First-principles data

Calculations on Sc3Te2 in Pnma with r2SCAN yield a theoretical band gap of 0.00 eV. With HSE06, we obtain for K2CdZnF6 in P4/mmm a theoretical band gap of 5.52 eV. With HSE06, we obtain for BaInAlTe4 in P4/nbm a theoretical band gap of 1.66 eV. With HSE06, we obtain for Ba3Ta2O8 in R-3m a theoretical band gap of 6.05 eV. Calculations on Tm3Mn3Ga2Si in P-62m with r2SCAN (remark: 4f levels left out) yield a theoretical band gap of 0.00 eV. With r2SCAN+U+rVV10, we obtain for PbCeV2O8 in I-4m2 a theoretical band gap of 0.80 eV. With r2SCAN, we obtain for BaSiF6 in R-3m a theoretical band gap of 8.79 eV. Calculations on TlCo3O6 in C2/m with r2SCAN+U yield a theoretical band gap of 1.43 eV. Calculations on Ba5Sb4 in Cmce with HSE06 yield a theoretical band gap of 0.78 eV. Calculations on disodium metasilicate in Cmc2_1 with HSE06 yield a theoretical band gap of 5.75 eV. With HSE06, we obtain for BaSc2F8 in C2 a theoretical band gap of 8.87 eV. With HSE06, we obtain for K2Al2As2O7 in P-3m1 a theoretical band gap of 5.66 eV. With HSE06, we obtain for ZnBe3Te4 in P-43m a theoretical band gap of 2.70 eV. With r2SCAN, we obtain for Ti6Bi2P in P-62m a theoretical band gap of 0.00 eV. With HSE06, we obtain for Bi2O3 in P-421c a theoretical band gap of 2.54 eV. In the lab, Bi2O3 (P-421c) shows a band gap of 2.58 eV (β, tetragonal). Calculations on olivine-type Cd2GeO4 in Pnma with HSE06 yield a theoretical band gap of 2.84 eV. Experiment gives it an optical gap of 3.15 eV (taken as an indirect transition, at an unstated temperature, from photoelectrolysis spectra). Calculations on zirconium trisulphide in P2_1/m with HSE06 yield a theoretical band gap of 1.94 eV. In the lab, it shows an optical gap of 2.2 eV (ZrSe3 type, optical absorption). With HSE06, we obtain for GaSiO3 in P-31m a theoretical band gap of 5.52 eV. Calculations on AgCoF5 in C2/c with HSE06 yield a theoretical band gap of 2.82 eV. With HSE06, we obtain for KMgBi in P4/nmm a theoretical band gap of 0.98 eV. When KMgBi (P4/nmm) is measured, the band gap is 0.02 eV (single crystal, 5.2 K, scanning tunnelling spectroscopy). With r2SCAN+rVV10, we obtain for Ba3Al3N5 in P-1 a theoretical band gap of 2.07 eV. Calculations on tetrafluorosilane in I-43m with HSE06 yield a theoretical band gap of 10.29 eV. Calculations on potassium manganate(VII) in P2_1/c with r2SCAN+rVV10 yield a theoretical band gap of 2.16 eV. With HSE06, we obtain for K2Mg3H8 in Cmmm a theoretical band gap of 3.85 eV. With HSE06, we obtain for CdAl4As4Se in R3m a theoretical band gap of 2.22 eV. Calculations on rock-salt NaF in Fm-3m with HSE06 yield a theoretical band gap of 8.73 eV. Experimentally, NaF (Fm-3m) has an optical gap of 10.71 eV. With DD-r2SCANH with spin-orbit coupling, we obtain for Na2ZnGeO4 in Pc a theoretical band gap of 6.53 eV. With DD-RSH-CAM with spin-orbit coupling, we obtain for alpha-zinc pyrovanadate in C2/c a theoretical band gap of 5.81 eV. With r2SCAN, we obtain for sodium yttrium oxide in R-3m a theoretical band gap of 5.15 eV. Calculations on Sr2Bi in I4/mmm with HSE06 with spin-orbit coupling yield a theoretical band gap of 0.00 eV. Calculations on rock-salt CaTe in Fm-3m with HSE06 yield a theoretical band gap of 2.33 eV. Experiment gives CaTe (Fm-3m) an optical gap of 4.1 eV. Calculations on Ti3Sn in Pm-3m with PBEsol yield a theoretical band gap of 0.00 eV.